{"formula": "orthorhombic RhPt₃In", "sg": "Cmcm", "xc": "MACE-MPA-0 (machine-learned potential)", "cell volume per atom [Å^3/atom]": 16.1}
{"formula": "tetragonal CuAgGa₂Se₄", "sg": "I4̄", "xc": "HSE06", "cell volume per atom [Å^3/atom]": 23.6}
{"formula": "hexagonal close-packed yttrium", "xc": "HSE03", "cell volume per atom [Å^3/atom]": 33.7, "measured": "volume = 33.79 Å³/atom (diffraction)"}
{"formula": "hexagonal TiAuAl", "sg": "P6₃/mmc", "xc": "PET-OMAD-S (machine-learned potential)", "cell volume per atom [Å^3/atom]": 15.9}
{"formula": "MgCuInTe3", "sg": "Cm", "xc": "PBEsol", "cell volume per atom [Å^3/atom]": 30.7}
{"formula": "orthorhombic AgZn₂BO₄", "sg": "I222", "xc": "r²SCAN", "cell volume per atom [Å^3/atom]": 10.4}
{"formula": "Ga3AlP2Sb2", "sg": "Cm", "xc": "PBEsol", "cell volume per atom [Å^3/atom]": 24.4}
{"formula": "monoclinic Pb₃STeSe", "sg": "C2", "xc": "r²SCAN", "cell volume per atom [Å^3/atom]": 30.3}
{"formula": "tetragonal MnAuZn₂", "sg": "I4̄m2", "xc": "PBEsol", "cell volume per atom [Å^3/atom]": 14.4}
{"formula": "rhombohedral Cs₃K₃As₂", "sg": "R3̄m", "xc": "PBEsol", "cell volume per atom [Å^3/atom]": 49.9}
{"formula": "monoclinic Sr₂ZnHgO₄", "sg": "P2/m", "xc": "SG4", "cell volume per atom [Å^3/atom]": 19.5}
{"formula": "Ba2IrGa", "sg": "R3m", "xc": "HSE12s", "cell volume per atom [Å^3/atom]": 37.6}
{"formula": "monoclinic AgSnSiSe₄", "sg": "C2", "xc": "HSE12", "cell volume per atom [Å^3/atom]": 29.4}
{"formula": "orthorhombic Y₆Ni₆Al₂Ga", "sg": "Immm", "xc": "PET-OMat-S (machine-learned potential)", "cell volume per atom [Å^3/atom]": 18.8}
{"formula": "trigonal CdBiSb", "sg": "P3m1", "xc": "PBEsol", "cell volume per atom [Å^3/atom]": 28.6}
{"formula": "orthorhombic Hf₄ZrSnN₈", "sg": "Amm2", "xc": "r²SCAN", "cell volume per atom [Å^3/atom]": 12.0}